PBE run on ordered Zr0.75Ti0.25S2 [Pmm2] finished: hole conductivity effective mass (directional harmonic mean) = 0.388 m_e
LDA run on Ti3Nb2N5 [R-3m], at 12 GPa finished: DOS within ~0.2 eV of E_F = 0.391 states/eV per atom
PBE+U run on CuGaO2 [P3m1] finished: volume per atom = 12.4 Å³/atom [lab value: CuGaO2 (R-3m): volume 11.32 Å³/atom (diffraction)]
PBEsol run on ordered Ta0.5Nb0.5S1.5Se0.5 [P3m1], -0.8% isotropic strain within the (0001) plane finished: calculated band-gap energy = 0.00 eV
PBEsol run on W2MoO9 [P-3m1], -1.2% isotropic strain within the (11-20) plane (remark: doubtful: the gap is so narrow that the bands may be inverted) finished: hole conductivity effective mass (directional harmonic mean) = 1.677 m_e
SevenNet-l3i5 (machine-learned potential) run on PbGeHf2O6 [P4/mmm] (remark: without LO-TO splitting) finished: highest phonon wavenumber at q = 0 (without LO–TO splitting) = 811 cm^-1
HSE06@PBE run on InGa2Al3N6 [Cm], +1% uniaxial strain along [001] finished: calculated band-gap energy = 3.16 eV
MACE-MPA-0 (machine-learned potential) run on ordered Mg0.5Cd0.5Te [I-42d] finished: elastic tensor component C44 = 17.30 GPa
r²SCAN run on Ge5C [I-4m2] finished: DOS within ~0.2 eV of E_F = 0.064 states/eV per atom
PET-MAD-S 1.6 (machine-learned potential) run on InBNSb [P3m1], (11-20) in-plane biaxial strain of +1.5%, no out-of-plane cell relaxation finished: strain energy per atom = 4.906 meV/atom, average in-plane stress (σ_xx + σ_yy)/2 (tensile > 0) = 2.968 GPa
PBE+D3(BJ) run on AgRu3 [Pm-3m] finished: net magnetic moment μ = 0.43 μB/atom
PBE run on ordered Mg0.5Cd0.5SnS2 [Cmmm], at a pressure of 2 GPa finished: DOS within ~0.2 eV of E_F = 0.147 states/eV per atom
PBE run on Hf2MnGa3 [Pbcm] finished: unit-cell edge length a = 9.632 Å, b = 7.695 Å, unit-cell parameter c = 5.590 Å
EAM (force field) run on Fe2CoAu [P4/mmm] (remark: doubtful: the cell is unstable against strain in DFT) finished: bulk elastic modulus = 182 GPa
PBE run on Li2H2AsCl [Pmm2] (remark: doubtful: the gap is so narrow that the bands may be crossed or inverted) finished: calculated band-gap energy = 0.11 eV
LDA run on ordered Ga0.5Al0.5As0.5Sb0.5 [P3m1], +1.6% [0001] uniaxial strain, lateral dimensions fixed (remark: without LO-TO splitting) finished: highest phonon wavenumber at q = 0 (without LO–TO splitting) = 325 cm^-1
r²SCAN+rVV10 run on orthorhombic FeSe [Cmme], (001) in-plane biaxial strain of +1.5%, no out-of-plane cell relaxation finished: calculated band-gap energy = 0.27 eV
PBEsol run on Mg2Si [Fm-3m] finished: shear modulus (VRH average) = 46.24 GPa, modulus of elasticity (Hill average) = 108.9 GPa, elastic tensor component C11 = 118.9 GPa, elastic tensor component C12 = 24.90 GPa, elastic tensor component C44 = 45.75 GPa, ν_VRH = 0.177 [lab value: shear modulus 47.6 GPa (single crystal, isotropic average of measured single-crystal elastic constants), Young's modulus 120 GPa (antifluorite), C11 121 GPa, C12 22 GPa, C44 46 GPa, Poisson's ratio 0.18]
LDA run on ordered Sn0.25Ge0.75Se2 [P-4] (remark: doubtful: it relaxed to a cell whose proportions differ from the given one's by over 8%) finished: electron band mass = 0.31 m_e
PBEsol run on AuCu5Sn4Bi2 [Cm], -1.5% biaxial strain in the (001) plane finished: volume per atom = 19.6 Å³/atom
PBEsol run on alpha-LiAlO2 [R-3m], +1% biaxial strain in the (0001) plane, other dimensions held finished: calculated direct gap E_g,dir = 6.242 eV
r²SCAN+rVV10 run on MgZn7S6Se2 [P3m1] finished: electron band mass = 0.18 m_e
PET-OMat-S (machine-learned potential) run on Zr6FeTe2 [P-62m] finished: volume per atom = 21.3 Å³/atom
SCAN run on LaB6 [Pm-3m] finished: DOS within ~0.2 eV of E_F = 0.128 states/eV per atom
LDA run on RhNiCuAl3 [Amm2] finished: ΔE_f = -0.69 eV atom⁻¹
LDA run on Ge2SiN4 [Pm], -1% uniaxial strain along [010] finished: unit-cell edge length a = 7.870 Å, b = 2.977 Å, unit-cell parameter c = 7.881 Å, crystallographic density D_x = 4.755 g/cm3, nearest-neighbor distance averaged over all atoms = 1.771 Å, min. N–1NN distance = 1.733 Å
LDA run on β-NaFeO2-type MgSiN2, +1% uniaxial strain parallel to [100] finished: calculated direct gap E_g,dir = 4.346 eV [lab value: MgSiN2 (Pna21): smallest direct gap 6.35 eV (film, optical transmittance)]
PBE+D3(BJ) run on TaReS2Se2 [P-6m2] finished: DOS within ~0.2 eV of E_F = 0.683 states/eV per atom, spin polarization near E_F = 20.87 %, largest atomic spin magnetic moment = 0.292 Bohr magnetons
WC run on ordered Hf0.5Zr0.5O2 [P21/m], -1.5% isotropic strain within the (010) plane (remark: doubtful: the differences between the cells may be largely numerical noise or rounding) finished: hole conductivity effective mass (directional harmonic mean) = 1.171 m_e
LDA run on AgCuSn2 [P4mm] finished: DOS within ~0.2 eV of E_F = 0.448 states/eV per atom
PBEsol run on Ti4IrNi3Si4 [Pm] finished: DOS within ~0.4 eV of E_F = 0.614 states/eV per atom
PBEsol run on ordered Ta0.5Nb0.5P [R-3m], keeping the TaNbAs2 lattice finished: DOS within ~0.2 eV of E_F = 0.849 states/eV per atom